{"formula": "BaMg2Sb2", "sg": "P-3m1", "xc": "r2SCAN+rVV10", "hole mass in the heaviest direction [mₑ]": 0.66, "holes' distance to the next band at their edge [eV]": 0.00, "electrons' least distance to the next band, among the states near their edge [eV]": 1.44, "holes' least distance to the next band, among the states near their edge [eV]": 0.00, "distance from the electrons' edge to the other spin's [eV]": 0.00, "distance from the holes' edge to the other spin's [eV]": 0.00}
{"formula": "PbHfO3", "sg": "Pbam", "xc": "r2SCAN meta-GGA", "hole mass in the heaviest direction [mₑ]": 1.25, "holes' distance to the next band at their edge [eV]": 0.39, "electrons' least distance to the next band, among the states near their edge [eV]": 0.94, "holes' least distance to the next band, among the states near their edge [eV]": 0.00, "distance from the electrons' edge to the other spin's [eV]": 0.00, "distance from the holes' edge to the other spin's [eV]": 0.00}
{"formula": "coesite (SiO2)", "sg": "C2/c", "xc": "r2SCAN meta-GGA", "hole mass in the heaviest direction [mₑ]": 9.06, "holes' distance to the next band at their edge [eV]": 0.08, "electrons' least distance to the next band, among the states near their edge [eV]": 2.56, "holes' least distance to the next band, among the states near their edge [eV]": 0.04, "distance from the electrons' edge to the other spin's [eV]": 0.00, "distance from the holes' edge to the other spin's [eV]": 0.00}
{"formula": "NbSe2I2", "sg": "C2/m", "xc": "r2SCAN meta-GGA", "hole mass in the heaviest direction [mₑ]": 6.53, "holes' distance to the next band at their edge [eV]": 0.78, "electrons' least distance to the next band, among the states near their edge [eV]": 0.51, "holes' least distance to the next band, among the states near their edge [eV]": 0.59, "mean electron mass within the layers in r2SCAN [mₑ]": 1.12}
{"formula": "In4Nb2O7", "sg": "P-3m1", "xc": "r2SCAN meta-GGA", "hole mass in the heaviest direction [mₑ]": 2.17, "holes' distance to the next band at their edge [eV]": 0.15, "electrons' least distance to the next band, among the states near their edge [eV]": 0.86, "holes' least distance to the next band, among the states near their edge [eV]": 0.07, "distance from the electrons' edge to the other spin's [eV]": 0.00, "distance from the holes' edge to the other spin's [eV]": 0.00}
{"formula": "Li3FeN2", "sg": "Ibam", "xc": "r2SCAN meta-GGA", "hole mass in the heaviest direction [mₑ]": 5.06, "holes' distance to the next band at their edge [eV]": 0.26, "electrons' least distance to the next band, among the states near their edge [eV]": 0.05, "holes' least distance to the next band, among the states near their edge [eV]": 0.00, "distance from the electrons' edge to the other spin's [eV]": 0.00, "distance from the holes' edge to the other spin's [eV]": 0.00}
{"formula": "Li3PS4", "sg": "I-43m", "xc": "r2SCAN+rVV10", "hole mass in the heaviest direction [mₑ]": 1.06, "holes' distance to the next band at their edge [eV]": 0.00, "least vertical distance from the electrons' band to the next, near its edge [eV]": 1.89, "holes' least distance to the next band, among the states near their edge [eV]": 0.00}
{"formula": "TlSnSeCl", "sg": "Pmmn", "xc": "r2SCAN meta-GGA", "hole mass in the heaviest direction [mₑ]": 6.75, "holes' distance to the next band at their edge [eV]": 0.82, "electrons' least distance to the next band, among the states near their edge [eV]": 0.33, "holes' least distance to the next band, among the states near their edge [eV]": 0.54, "mean hole mass within the layers in r2SCAN [mₑ]": 0.15}
{"formula": "SbTeI", "sg": "C2/m", "xc": "r2SCAN meta-GGA", "hole mass in the heaviest direction [mₑ]": 1.19, "holes' distance to the next band at their edge [eV]": 0.55, "electrons' least distance to the next band, among the states near their edge [eV]": 0.73, "holes' least distance to the next band, among the states near their edge [eV]": 0.21}
{"formula": "Cs3Ag2Pb2Cl9", "sg": "Cmce", "xc": "r2SCAN meta-GGA", "hole mass in the heaviest direction [mₑ]": 16.38, "holes' distance to the next band at their edge [eV]": 0.38, "electrons' least distance to the next band, among the states near their edge [eV]": 0.79, "holes' least distance to the next band, among the states near their edge [eV]": 0.27, "distance from the electrons' edge to the other spin's [eV]": 0.00, "distance from the holes' edge to the other spin's [eV]": 0.00}
{"formula": "CsLuCdTe3", "sg": "Cmcm", "xc": "r2SCAN+rVV10", "hole mass in the heaviest direction [mₑ]": 2.58, "holes' distance to the next band at their edge [eV]": 0.12, "electrons' least distance to the next band, among the states near their edge [eV]": 0.26, "holes' least distance to the next band, among the states near their edge [eV]": 0.06}
{"formula": "BS", "sg": "C2/m", "xc": "r2SCAN+rVV10", "hole mass in the heaviest direction [mₑ]": 2.81, "holes' distance to the next band at their edge [eV]": 0.60, "electrons' least distance to the next band, among the states near their edge [eV]": 0.31, "holes' least distance to the next band, among the states near their edge [eV]": 0.50, "expt.": "BS (R-3m): hole mass = 0.93 m_e (in the basal plane, 295 K, micro-ARPES)"}
{"formula": "SnIBr", "sg": "Pnma", "xc": "r2SCAN+rVV10", "hole mass in the heaviest direction [mₑ]": 1.545, "holes' distance to the next band at their edge [eV]": 0.00, "limited density-of-states mass of the electrons [mₑ]": 1.52}
{"formula": "Ba2AlSbO6", "sg": "Fm-3m", "xc": "r2SCAN meta-GGA", "hole mass in the heaviest direction [mₑ]": 1.81, "holes' distance to the next band at their edge [eV]": 0.00, "electrons' least distance to the next band, among the states near their edge [eV]": 3.45, "holes' least distance to the next band, among the states near their edge [eV]": 0.00}
{"formula": "Ga4Se3S", "sg": "R3m", "xc": "r2SCAN+rVV10", "hole mass in the heaviest direction [mₑ]": 1.78, "holes' distance to the next band at their edge [eV]": 1.17, "electrons' least distance to the next band, among the states near their edge [eV]": 0.75, "holes' least distance to the next band, among the states near their edge [eV]": 1.00, "mean electron mass within the layers [mₑ]": 0.17}
{"formula": "Li2HgO2", "sg": "I4/mmm", "xc": "r2SCAN+rVV10", "hole mass in the heaviest direction [mₑ]": 3.85, "holes' distance to the next band at their edge [eV]": 0.00, "electrons' least distance to the next band, among the states near their edge [eV]": 1.82, "holes' least distance to the next band, among the states near their edge [eV]": 0.00, "distance from the electrons' edge to the other spin's [eV]": 0.00, "distance from the holes' edge to the other spin's [eV]": 0.00}
{"formula": "RbLi2AsS4", "sg": "I-42m", "xc": "r2SCAN meta-GGA", "hole mass in the heaviest direction [mₑ]": 2.90, "holes' distance to the next band at their edge [eV]": 0.04, "least vertical distance from the electrons' band to the next, near its edge [eV]": 2.13, "holes' least distance to the next band, among the states near their edge [eV]": 0.00, "distance from the electrons' edge to the other spin's [eV]": 0.00, "distance from the holes' edge to the other spin's [eV]": 0.00}
{"formula": "RaZn2P2", "sg": "P-3m1", "xc": "r2SCAN meta-GGA", "hole mass in the heaviest direction [mₑ]": 0.84, "holes' distance to the next band at their edge [eV]": 0.00, "electrons' least distance to the next band, among the states near their edge [eV]": 0.51, "holes' least distance to the next band, among the states near their edge [eV]": 0.00, "distance from the electrons' edge to the other spin's [eV]": 0.00, "distance from the holes' edge to the other spin's [eV]": 0.00}
{"formula": "melilite-type Ca2ZnSi2O7", "xc": "r2SCAN meta-GGA", "hole mass in the heaviest direction [mₑ]": 5.98, "holes' distance to the next band at their edge [eV]": 0.22, "electrons' least distance to the next band, among the states near their edge [eV]": 1.59, "holes' least distance to the next band, among the states near their edge [eV]": 0.00, "distance from the electrons' edge to the other spin's [eV]": 0.00, "distance from the holes' edge to the other spin's [eV]": 0.00}
{"formula": "MnSbSe2I", "sg": "C2/m", "xc": "r2SCAN+rVV10", "hole mass in the heaviest direction [mₑ]": 21.67, "holes' distance to the next band at their edge [eV]": 0.24, "electrons' least distance to the next band, among the states near their edge [eV]": 0.02, "holes' least distance to the next band, among the states near their edge [eV]": 0.10}
{"formula": "rhombohedral perovskite CsGeI3", "xc": "r2SCAN+rVV10", "hole mass in the heaviest direction [mₑ]": 0.15, "holes' distance to the next band at their edge [eV]": 1.37, "electrons' least distance to the next band, among the states near their edge [eV]": 0.22, "holes' least distance to the next band, among the states near their edge [eV]": 1.27, "distance from the electrons' edge to the other spin's [eV]": 0.00, "distance from the holes' edge to the other spin's [eV]": 0.00}
{"formula": "CaGa2P2", "sg": "P63/mmc", "xc": "r2SCAN meta-GGA", "hole mass in the heaviest direction [mₑ]": 0.40, "holes' distance to the next band at their edge [eV]": 1.44, "electrons' least distance to the next band, among the states near their edge [eV]": 0.00, "holes' least distance to the next band, among the states near their edge [eV]": 1.34, "mean mass of the heavier carrier [mₑ]": 0.35}
{"formula": "Ga7As5Se2I2", "sg": "Imm2", "xc": "r2SCAN+rVV10", "remark": "or more", "hole mass in the heaviest direction [mₑ]": 50}
{"formula": "Tl2O", "sg": "R-3m", "xc": "r2SCAN meta-GGA", "hole mass in the heaviest direction [mₑ]": 0.36, "holes' distance to the next band at their edge [eV]": 0.62, "electrons' least distance to the next band, among the states near their edge [eV]": 0.43, "holes' least distance to the next band, among the states near their edge [eV]": 0.45}